First-principles data

Crystal  Space group  Method  Result  experimental value
Co₄CrHf₅  P4/mmm  PET-OMat-S (machine-learned potential)  c44 57.84 GPa; polycrystalline Poisson's ratio ν (Hill average) 0.315; isotropic aggregate VP 4.238 km s⁻¹; speed of sound (shear waves, polycrystal) 2.204 km s⁻¹; Debye temperature derived from elastic moduli 292.1 K  -
PbSb2O6-type NiSb₂O₆  -  DFT (PBEsol)  c44 59.15 GPa; largest atomic spin magnetic moment 1.608 Bohr magnetons; polycrystalline Poisson's ratio ν (Hill average) 0.299; isotropic aggregate VP 6.065 km s⁻¹; speed of sound (shear waves, polycrystal) 3.250 km s⁻¹; Debye temperature derived from elastic moduli 481.3 K  NiSb2O6 (P42/mnm): ordered moment = 1.6 μB (for Ni, 1.5 K, neutron powder diffraction)
HgCu₂SiSe₄  I4̄2m  MACE-MPA-0 (machine-learned potential)  c44 29.12 GPa; polycrystalline Poisson's ratio ν (Hill average) 0.340; isotropic aggregate VP 3.759 km s⁻¹; speed of sound (shear waves, polycrystal) 1.852 km s⁻¹; Debye temperature derived from elastic moduli 216.5 K  -
SnCoCl₆  R3̄  DFT (PBEsol)  c44 28.97 GPa; largest atomic spin magnetic moment 2.402 Bohr magnetons; polycrystalline Poisson's ratio ν (Hill average) 0.213; isotropic aggregate VP 4.041 km s⁻¹; speed of sound (shear waves, polycrystal) 2.441 km s⁻¹; Debye temperature derived from elastic moduli 286.6 K  -